{"compound": "trigonal Al3Pt2", "space_group": "P-3m1, trigonal", "system": "-0.8% biaxial strain in the (0001) plane", "method": "PBE", "theoretical bandgap [eV]": 0.00}
{"compound": "ZrTaSi2", "space_group": "Pmmm", "method": "PBEsol", "density ρ [g/cc]": 8.293, "mean nearest-neighbour (NN) spacing [Å]": 2.651, "a-axis length [Å]": 3.708, "lattice constant b [Å]": 3.791, "unit cell dimension c [Å]": 4.677, "average distance from the Zr site to its 12 nearest neighbors [Å]": 2.882}
{"compound": "monoclinic Zn2CdMg3O6", "space_group": "Pm, monoclinic", "method": "vdW-DF-cx", "theoretical bandgap [eV]": 1.28}
{"compound": "tetragonal Zr2Pb3O7", "space_group": "I4/mmm, tetragonal", "method": "r2SCAN+rVV10", "average volume per atom [Å^3/atom]": 15.0}
{"compound": "monoclinic AlGa2InAs4", "space_group": "Pm, monoclinic", "method": "PBE+D3", "E_f [eV per atom]": -0.35}
{"compound": "rhombohedral TaBiBa2O6", "space_group": "R-3, rhombohedral", "method": "TPSS", "theoretical Eg (direct) [eV]": 2.588, "lab value": "TaBiBa2O6 (R-3): band gap 3.2 eV (film, 40 nm, optical absorption)"}
{"compound": "Na2Te", "space_group": "P63/mmc", "method": "SevenNet-0 (machine-learned potential)", "average volume per atom [Å^3/atom]": 28.3, "lab value": "Na2Te (Fm-3m): volume 32.60 Å³/atom (diffraction)"}
{"compound": "monoclinic NiPdPt2Co2", "space_group": "C2/m, monoclinic", "system": "at 1.5 GPa", "method": "LDA", "theoretical bandgap [eV]": 0.00}
{"compound": "cubic In3La", "space_group": "Pm-3m, cubic", "method": "PBE", "density of electronic states g(E) within roughly 0.2 eV on either side of the Fermi level [states/eV per atom]": 0.521, "VRH shear modulus G [GPa]": 28.77, "E_VRH [GPa]": 72.66, "c11 [GPa]": 85.13, "c12 [GPa]": 34.03, "c44 [GPa]": 31.14}
{"compound": "In2PSb", "space_group": "R3m", "system": "on the lattice of In2PAs", "method": "SevenNet-l3i5 (machine-learned potential)", "remark": "without LO-TO splitting", "highest-frequency Γ mode without LO–TO splitting [cm^-1]": 334}
{"compound": "MoReSe4", "space_group": "P-6m2", "method": "PBE+D3(BJ)", "density ρ [g/cc]": 8.492, "mean nearest-neighbour (NN) spacing [Å]": 2.527, "a-axis length [Å]": 3.272, "unit cell dimension c [Å]": 12.61, "average distance from the Mo site to its 6 nearest neighbors [Å]": 2.529}
{"compound": "SrBi2Mn2O8", "space_group": "R-3", "method": "r2SCAN", "largest atomic spin magnetic moment [Bohr magnetons]": 2.750}
{"compound": "tetragonal Pb2SrBaO6", "space_group": "P4mm, tetragonal", "method": "PBEsol", "theoretical bandgap [eV]": 0.00}
{"compound": "monoclinic Ni2Fe5", "space_group": "C2/m, monoclinic", "system": "-2.4% biaxial strain in the (001) plane", "method": "PBE", "average volume per atom [Å^3/atom]": 11.1}
{"compound": "tetragonal CuSnO2", "space_group": "P4mm, tetragonal", "method": "optB88-vdW", "remark": "doubtful: it relaxed to a cell whose proportions differ from the given one's by over 8%", "average volume per atom [Å^3/atom]": 15.2}
{"compound": "rhombohedral AlGaLu2O6", "space_group": "R3, rhombohedral", "method": "PBEsol", "electron effective mass [m_e]": 0.39}
{"compound": "TaNb4N5", "space_group": "Amm2", "system": "+1.5% biaxial strain in the (001) plane", "method": "r2SCAN", "longest N–neighbour distance in the first coordination sphere [Å]": 2.263, "out-of-plane strain normal to (001) [%]": -0.813}
{"compound": "monoclinic Hf4CN3", "space_group": "C2/m, monoclinic", "system": "started as C2/m (form 2)", "method": "PBE", "average volume per atom [Å^3/atom]": 11.8}
{"compound": "monoclinic FeAu2ScO4", "space_group": "C2/m, monoclinic", "system": "-0.5% biaxial strain in the (001) plane", "method": "r2SCAN", "longest Fe–neighbour distance in the first coordination sphere [Å]": 2.057, "out-of-plane strain normal to (001) [%]": 0.298}
{"compound": "MnFeNi", "space_group": "Cm", "system": "-0.75% uniaxial strain along [010]", "method": "PBE", "a-axis length [Å]": 4.338, "lattice constant b [Å]": 2.482, "unit cell dimension c [Å]": 6.103, "density ρ [g/cc]": 8.565, "mean nearest-neighbour (NN) spacing [Å]": 2.446, "shortest Fe–X distance (X in the first shell) [Å]": 2.427}
{"compound": "ZnSiN2", "space_group": "P-6m2", "method": "optB88-vdW", "density of electronic states g(E) within roughly 0.2 eV on either side of the Fermi level [states/eV per atom]": 0.438}
{"compound": "tetragonal AuPd3Eu2Si4", "space_group": "P-4m2, tetragonal", "method": "PBE+U", "E_f [eV per atom]": -0.70}
{"compound": "trigonal Ag3Li3PAs", "space_group": "P3m1, trigonal", "system": "at 10 GPa", "method": "RPBE", "density of electronic states g(E) within roughly 0.2 eV on either side of the Fermi level [states/eV per atom]": 0.049}
{"compound": "tetragonal MoSiAs", "space_group": "P4/nmm, tetragonal", "system": "on the lattice of NbSiAs", "method": "PBE", "remark": "without LO-TO splitting", "highest-frequency Γ mode without LO–TO splitting [cm^-1]": 414}